Within DFT-LDA, Ga3Te4 (Fd-3m) is found to have an average volume per atom of 28 Å³/atom.

Within DFT (PBE), SrAl2TiO6 (Imm2) (-3% biaxial strain in the (010) plane, other dimensions held) is found to have a half-trace of the in-plane stress tensor (compression negative) of -14.37 GPa.

Within r2SCAN meta-GGA, TiGe3O8 (Immm) (remark: doubtful: it includes the strain energy of another functional's geometry) is found to have an enthalpy of formation of -2.2 eV per atom.

SrNiO2 (Cmcm) (spins alternating (100) planes) was studied in DFT (PBEsol), where its mean density of states in a window of roughly ±0.4 eV centred on EF equals 0.404 states/eV per atom, its largest on-site spin moment equals 0.394 μ_B and its relative energy E_rel (FM-initialized state taken as zero) equals 2.55 meV per Ni atom.

SrMg2Bi2 (P-3m1) was studied in r2SCAN meta-GGA, where its bulk modulus B0 equals 37 GPa.

Ti2ZrO6 (C2) ((100) plane strained biaxially by +0.75%) was studied in DFT (PBEsol), where its average volume per atom equals 21 Å³/atom.

GeSi3 (R3m) (+3% biaxial strain in the (0001) plane) was studied in DFT (PBE), where its out-of-plane strain normal to (0001) equals -1.082 %.

VTaO5 (Pm) (under 3 GPa) was studied in DFT (PBEsol), where its average volume per atom equals 12 Å³/atom. Experiment gives VTaO5 (Pnma) at ambient pressure a volume of 16.19 Å³/atom (diffraction).

Within DFT (PBE), MoSiC2 (R3m) is found to have a mean density of states in a window of roughly ±0.2 eV centred on EF of 0.395 states/eV per atom and a ⟨vF⟩ of 3.097 10⁵ m/s.

ordered Ba0.75Sr0.25 (P6_3/mmc) was studied in PET-MAD-S 1.6 (machine-learned potential), where its enthalpy of formation equals 0.0 eV per atom.

LiCuH2 (P4/mmm) was studied in vdW-DF (remark: without LO-TO splitting), where its highest phonon wavenumber at q = 0 (without LO–TO splitting) equals 1349 1/cm.

CeNi4Si (Cmmm) (+1.5% biaxial strain in the (001) plane, other dimensions held) was studied in DFT (PBE), where its average nearest-neighbor distance ⟨dNN⟩ equals 2.486 Å, its smallest first-neighbour distance of cerium equals 2.820 Å and its largest Ce–ligand distance in the first coordination shell equals 3.271 Å.

Within PET-OMat-S (machine-learned potential), Na3BiO4 (Cmmm) (-2.4% biaxial strain in the (001) plane) is found to have an energy relative to the unstrained structure of 6.333 meV atom⁻¹ and a half-trace of the in-plane stress tensor (compression negative) of -3.373 GPa.

ordered Hf0.5Ti0.5S0.5Se1.5 (P3m1) was studied in PBE+D3(BJ), where its average volume per atom equals 22 Å³/atom.

Within MACE-MPA-0 (machine-learned potential), SiO2 (P6222) (+2% biaxial strain in the (10-10) plane, other dimensions held) is found to have an energy relative to the unstrained structure of 10.93 meV atom⁻¹ and a half-trace of the in-plane stress tensor (compression negative) of 6.055 GPa.

Within PET-OMAD-S (machine-learned potential), η2-CuAl (C2/m) (-0.8% [100] uniaxial strain) is found to have an average volume per atom of 14 Å³/atom. Measurements on unstrained CuAl (C2/m) find a volume of 14.03 Å³/atom (diffraction).